DFT results

Calculations on a Cu-for-Co substitution (Cu_Co) (12-fold site) in Co21B6Sn2 (Fm-3m, cubic) (1 of 21 replaced) with PBEsol yield an a-axis lattice constant of 10.43 Å, a ⟨d⟩ from the doped site to its 12 NNs of 2.490 Å and a ΔV_atom/V_atom of 0.138 %. Calculations on Tl2MgCl4 (C2/m, monoclinic) with HSE06 yield an a-axis lattice constant of 13.24 Å, a unit cell dimension b of 3.877 Å, a unit cell dimension c of 8.374 Å, a crystal density of 4.850 g/cm^3, a mean distance to the closest neighbouring atom of 2.685 Å and an angle β between the conventional lattice vectors a and c of 113.7 deg. With PBEsol, we obtain for an Al-for-Hg substitution (Al_Hg) in InHg2CsSe4 (I222, orthorhombic) (1 of 8 replaced) an a-axis lattice constant of 6.881 Å, a unit cell dimension b of 8.027 Å, a unit cell dimension c of 9.376 Å, a ⟨d⟩ from the doped site to its 2 NNs of 2.385 Å and a ΔV_atom/V_atom of -1.784 %. Calculations on Ga substituting for Ge in Sr3GeO5 (I4/mcm) (1 in 4) with r2SCAN yield an a-axis lattice constant of 6.855 Å, a unit cell dimension c of 11.27 Å, a ⟨d⟩ from the doped site to its 4 NNs of 1.837 Å and a ΔV_atom/V_atom of -0.404 %. Calculations on HfCs2Br5I (I4mm, tetragonal) with r2SCAN yield an a-axis lattice constant of 7.888 Å, a unit cell dimension c of 11.11 Å, a crystal density of 4.665 g/cm^3, a mean distance to the closest neighbouring atom of 2.931 Å and a mean nearest-neighbour distance of Br of 2.607 Å. With r2SCAN, we obtain for a Pt-for-Cu substitution (Pt_Cu) in Cu2AgCo9 (C2/m, monoclinic) (1 of 8 replaced) an a-axis lattice constant of 5.115 Å, a unit cell dimension b of 5.118 Å, a unit cell dimension c of 10.98 Å, a ⟨d⟩ from the doped site to its 12 NNs of 2.573 Å and a ΔV_atom/V_atom of 0.414 %. Calculations on an Ag-for-Hg substitution (Ag_Hg) (site 2 of 5) in ZnHg5S6 (P3m1, trigonal) (1 of 20 replaced) with r2SCAN yield an a-axis lattice constant of 4.099 Å, a unit cell dimension c of 20.38 Å, a ⟨d⟩ from the doped site to its 4 NNs of 2.494 Å and a ΔV_atom/V_atom of -0.706 %. Calculations on Al substituting for Ga in SrMnGa2Ge (P2/m) (1 in 12) with r2SCAN (remark: doubtful) yield an a-axis lattice constant of 4.699 Å, a unit cell dimension b of 4.718 Å, a unit cell dimension c of 4.721 Å, a ⟨d⟩ from the doped site to its 2 NNs of 2.376 Å and a ΔV_atom/V_atom of -0.288 %. With PBEsol, we obtain for D03 GaFe3 (Fm-3m, cubic) an a-axis lattice constant of 5.665 Å. As measured, it has a = 5.812 Å. With r2SCAN, we obtain for Sn substituting for Al (4-fold site) in BaPt2Al2 (Cmme) (1 in 12) an a-axis lattice constant of 6.286 Å, a unit cell dimension b of 6.503 Å, a unit cell dimension c of 10.40 Å, a ⟨d⟩ from the doped site to its 4 NNs of 2.724 Å and a ΔV_atom/V_atom of 1.069 %. With r2SCAN, we obtain for In3AsS3 (P1, triclinic) an a-axis lattice constant of 4.081 Å, a unit cell dimension b of 7.133 Å and a unit cell dimension c of 7.178 Å. Calculations on ordered Mg0.25Cd0.75Po (I-42m, tetragonal) with r2SCAN yield an a-axis lattice constant of 6.767 Å and a unit cell dimension c of 13.29 Å. With r2SCAN, we obtain for Zn2YbAs2 (P-3m1, trigonal) an a-axis lattice constant of 4.155 Å, a unit cell dimension c of 6.815 Å, a crystal density of 7.394 g/cm^3, a mean distance to the closest neighbouring atom of 2.602 Å and a minimum interatomic distance of 2.512 Å. In experiments on Zn2YbAs2 (P-3m1), a = 4.16 Å (powder, Guinier X-ray diffraction). Calculations on Al3Co3Si (R-3m, rhombohedral) with PBEsol yield an a-axis lattice constant of 7.806 Å and a unit cell dimension c of 4.903 Å. With r2SCAN, we obtain for Zn substituting for Al in CrFe2AlB4 (Pmmm) (1 in 4) an a-axis lattice constant of 2.856 Å, a unit cell dimension b of 2.923 Å, a unit cell dimension c of 8.080 Å, a ⟨d⟩ from the doped site to its 2 NNs of 2.222 Å and a ΔV_atom/V_atom of -0.794 %. With r2SCAN, we obtain for a Zn-for-In substitution (Zn_In) in In4Pd5Pt4 (P-1, triclinic) (1 of 8 replaced) an a-axis lattice constant of 4.097 Å, a unit cell dimension b of 7.452 Å, a unit cell dimension c of 7.461 Å, a ⟨d⟩ from the doped site to its 12 NNs of 2.822 Å and a ΔV_atom/V_atom of -1.437 %. With r2SCAN, we obtain for a Se-for-P substitution (Se_P) in ordered Ba0.5Sr0.5PdP (P-3m1, trigonal) (1 of 8 replaced) an a-axis lattice constant of 4.210 Å, a unit cell dimension c of 9.153 Å, a ⟨d⟩ from the doped site to its 3 NNs of 2.544 Å and a ΔV_atom/V_atom of 0.882 %. With r2SCAN, we obtain for Os substituting for Fe (site 3 of 6) in Fe15GaAl4 (P4/mmm) (3.33% Os) an a-axis lattice constant of 3.627 Å, a unit cell dimension c of 18.55 Å, a ⟨d⟩ from the doped site to its 12 NNs of 2.621 Å and a ΔV_atom/V_atom of 1.014 %. With PBEsol, we obtain for a (100) slab of Cu2Ba2O3 (thickness t ≈ 13 Å (ordered-cell indices)) an a-axis lattice constant of 4.033 Å, a unit cell dimension b of 5.503 Å, a mean distance to the closest neighbouring atom of 1.970 Å and a geometric thickness (center to center of the outermost atoms) of 10.54 Å. With HSE06, we obtain for Ga2SrB2O7 (Cmcm, orthorhombic) an a-axis lattice constant of 11.75 Å, a unit cell dimension b of 8.361 Å and a unit cell dimension c of 5.744 Å. When Ga2SrB2O7 (Cmcm) is measured, a = 11.726, b = 8.374, c = 5.706 Å (diffraction, on the paper's own axes). Calculations on GaIn5P2Sb4 (P1, triclinic) with r2SCAN yield an a-axis lattice constant of 4.429 Å, a unit cell dimension b of 7.686 Å and a unit cell dimension c of 11.74 Å. Calculations on ordered Sb2Se0.5Te2.5 (Imm2, orthorhombic) with r2SCAN yield an a-axis lattice constant of 4.331 Å, a unit cell dimension b of 6.280 Å, a unit cell dimension c of 22.80 Å, a crystal density of 6.450 g/cm^3, a mean distance to the closest neighbouring atom of 3.014 Å and a mean bond length at the Sb site for 6-fold coordination of 3.119 Å. With r2SCAN, we obtain for a Sb-for-P substitution (Sb_P) in Ag2KPSe4 (I-42m, tetragonal) (1 of 4 replaced) an a-axis lattice constant of 7.015 Å, a unit cell dimension c of 8.714 Å, a ⟨d⟩ from the doped site to its 4 NNs of 2.489 Å and a ΔV_atom/V_atom of 2.786 %. With HSE06, we obtain for a Se-for-O substitution (Se_O) in cubic Y2O3 (1 of 24 replaced) an a-axis lattice constant of 10.69 Å, a ⟨d⟩ from the doped site to its 4 NNs of 2.672 Å and a ΔV_atom/V_atom of 2.889 %. With PBEsol, we obtain for an In-for-Mn substitution (In_Mn) (next to 4 Co and 4 Mn) in inverse Heusler GaCoMn2 (1 of 16 replaced) (remark: doubtful) an a-axis lattice constant of 5.714 Å, a ⟨d⟩ from the doped site to its 8 NNs of 2.541 Å and a ΔV_atom/V_atom of 2.708 %. Calculations on Ta4Nb3C7 (R-3m) with r2SCAN yield an a-axis lattice constant of 3.161 Å and a unit cell dimension c of 54.23 Å. With r²SCAN+D3(BJ), we obtain for Sb substituting for Se (site 4 of 8) in Hf2ZrTiSe8 (P1) (1 in 16) an a-axis lattice constant of 3.709 Å, a unit cell dimension b of 6.411 Å, a unit cell dimension c of 12.87 Å, a ⟨d⟩ from the doped site to its 3 NNs of 2.904 Å and a ΔV_atom/V_atom of -0.074 %. Calculations on AgZr3 (Pm-3n, cubic) with r2SCAN yield an a-axis lattice constant of 5.547 Å. With r2SCAN, we obtain for Ba substituting for Mg in CsKMgPb (P21/m) (1 in 8) an a-axis lattice constant of 7.375 Å, a unit cell dimension b of 6.717 Å, a unit cell dimension c of 7.734 Å, a ⟨d⟩ from the doped site to its 2 NNs of 3.358 Å and a ΔV_atom/V_atom of 4.648 %. Calculations on a Ga-for-Pt substitution (Ga_Pt) (next to 5 Se and 1 Te) in ordered TiPtSe3.5Te0.5 (Pm, monoclinic) (1 of 4 replaced) with r²SCAN+rVV10 yield an a-axis lattice constant of 6.348 Å, a unit cell dimension b of 3.670 Å, a unit cell dimension c of 11.60 Å, a ⟨d⟩ from the doped site to its 6 NNs of 2.589 Å and a ΔV_atom/V_atom of -0.280 %. With r2SCAN, we obtain for Cr2CaB6 (Immm, orthorhombic) an a-axis lattice constant of 3.029 Å, a unit cell dimension b of 6.556 Å, a unit cell dimension c of 8.269 Å, a crystal density of 4.225 g/cm^3, a mean distance to the closest neighbouring atom of 1.953 Å and a mean bond length at the Cr site for 10-fold coordination of 2.173 Å. Calculations on an Ir-for-Pt substitution (Ir_Pt) (next to 3 Pd and 9 Pt) in CuPd2Pt6 (P-6m2, hexagonal) (16.7% Ir doping) with r2SCAN yield an a-axis lattice constant of 2.720 Å, a unit cell dimension c of 20.92 Å, a ⟨d⟩ from the doped site to its 12 NNs of 2.739 Å and a ΔV_atom/V_atom of -0.884 %.